Calculated properties

## SnPbSi6 (space group R3m)
LDA results
remark: without LO-TO splitting
highest optical phonon frequency at Γ: 460 cm-1

## Sr2HfSnO6 (space group Fm-3m)
GGA-PBEsol results
remark: without LO-TO splitting
highest optical phonon frequency at Γ: 841 cm-1

## TiAgGe (space group I4/mmm)
PET-OMat-S (machine-learned potential) results
remark: without LO-TO splitting
highest optical phonon frequency at Γ: 264 cm-1

## ordered Cd0.2Hg0.8Te (space group I-4m2)
PET-OMat-S+D3(BJ) (machine-learned potential) results
remark: without LO-TO splitting
highest optical phonon frequency at Γ: 147 cm-1
experimental value: Cd0.2Hg0.8Te (alloy, F-43m): highest zone-centre phonon 151.5 cm⁻¹ (film, 300 K, far-infrared reflectivity)

## HgZnTe2 (space group P-4m2), -4.5% uniaxial strain along [001], other dimensions held
Stillinger-Weber (force field) results
remark: without LO-TO splitting
highest optical phonon frequency at Γ: 270 cm-1

## ordered Si0.5Ge0.5 (space group Pmma)
Tersoff (force field) results
remark: without LO-TO splitting
highest optical phonon frequency at Γ: 511 cm-1
experimental value: Si0.5Ge0.5 (diamond-type random alloy, Fd-3m): highest zone-centre phonon 490 cm⁻¹ (film, 300 K, Raman scattering)

## Cs4SnO4 (space group C2/c)
MACE-MPA-0 (machine-learned potential) results
remark: without LO-TO splitting
highest optical phonon frequency at Γ: 566 cm-1

## ordered Nb0.5Ta0.5N (space group P-3m1), lattice fixed to that of HfTaN2
GGA-PBE results
remark: without LO-TO splitting
highest optical phonon frequency at Γ: 458 cm-1

## TiGa3N4 (space group Pm-3m)
GGA-PBE results
remark: without LO-TO splitting
highest optical phonon frequency at Γ: 532 cm-1

## HfTa4C5 (space group Immm)
MACE-MPA-0 (machine-learned potential) results
remark: without LO-TO splitting
highest optical phonon frequency at Γ: 638 cm-1

## rock-salt titanium(IV) carbide, pressure: 8 GPa
MEAM (force field) results
remark: without LO-TO splitting
highest optical phonon frequency at Γ: 688 cm-1

## InGaS3 (space group R3c), (0001) in-plane biaxial strain of -1.5%
r²SCAN results
remark: without LO-TO splitting
highest optical phonon frequency at Γ: 366 cm-1

## Cd6ZnS7 (space group Cm)
Stillinger-Weber (force field) results
remark: without LO-TO splitting
highest optical phonon frequency at Γ: 423 cm-1

## Th2N2S (space group I4/mmm)
GGA-PBEsol results
remark: without LO-TO splitting
highest optical phonon frequency at Γ: 586 cm-1

## GeBi2Te4, sheet
GGA-PBEsol results
remark: without LO-TO splitting
highest optical phonon frequency at Γ: 157 cm-1

## ordered InP0.25As0.75 (space group I-42m)
MACE-MPA-0 (machine-learned potential) results
remark: without LO-TO splitting
highest optical phonon frequency at Γ: 296 cm-1

## SnSiGe (space group Cm), +0.8% biaxial strain in the (100) plane
SevenNet-l3i5 (machine-learned potential) results
remark: without LO-TO splitting
highest optical phonon frequency at Γ: 347 cm-1

## SiO2 (space group R32)
GGA-PBE results
remark: without LO-TO splitting
highest optical phonon frequency at Γ: 1122 cm-1
experimental value: SiO2 (rutile (stishovite), P42/mnm): highest zone-centre phonon 967 cm⁻¹ (Raman scattering)

## CdHgZn2S4 (space group Cm)
Stillinger-Weber (force field) results
remark: without LO-TO splitting
highest optical phonon frequency at Γ: 450 cm-1

## NiCuAl (space group F-43m)
EAM (force field) results
remark: without LO-TO splitting
highest optical phonon frequency at Γ: 260 cm-1

## ScCu2InO4 (space group P2/m)
GGA-PBE results
remark: without LO-TO splitting
highest optical phonon frequency at Γ: 643 cm-1

## PtInAl (space group F-43m)
r²SCAN results
remark: without LO-TO splitting
highest optical phonon frequency at Γ: 215 cm-1

## AlB2-type HfB2 (space group P6/mmm)
CHGNet 0.3.0 (machine-learned potential) results
remark: without LO-TO splitting
highest optical phonon frequency at Γ: 768 cm-1

## B2 TiRu (space group Pm-3m)
GGA-PBE results
remark: without LO-TO splitting
highest optical phonon frequency at Γ: 217 cm-1

## ordered Ba0.5Sr0.5Si2 (space group P-3m1)
PET-OMat-S (machine-learned potential) results
remark: without LO-TO splitting
highest optical phonon frequency at Γ: 402 cm-1

## hexagonal WSi2 (space group P6222), +2% biaxial strain in the (11-20) plane
GGA-PBEsol results
remark: without LO-TO splitting
highest optical phonon frequency at Γ: 407 cm-1
experimental value: WSi2 (I4/mmm): highest zone-centre phonon 450 cm⁻¹ (film, Raman scattering)

## WNbO4 (space group P21/c)
MACE-MPA-0 (machine-learned potential) results
remark: doubtful: it relaxed to a cell whose proportions differ from the given one's by over 8%; without LO-TO splitting
highest optical phonon frequency at Γ: 556 cm-1

## IGZO (ZnInGaO4) (space group R3m)
GGA-PBEsol results
remark: without LO-TO splitting
highest optical phonon frequency at Γ: 626 cm-1

## BiInN2 (space group R-3m)
GGA-PBE results
remark: without LO-TO splitting
highest optical phonon frequency at Γ: 437 cm-1

## HfZrPd2Al2 (space group P-62m)
PET-OMat-S (machine-learned potential) results
remark: without LO-TO splitting
highest optical phonon frequency at Γ: 308 cm-1

## half-Heusler MgAuSn
GGA-PBE results
remark: without LO-TO splitting
highest optical phonon frequency at Γ: 196 cm-1

## SrCaPb2O6 (space group I-42m)
LDA results
remark: without LO-TO splitting
highest optical phonon frequency at Γ: 665 cm-1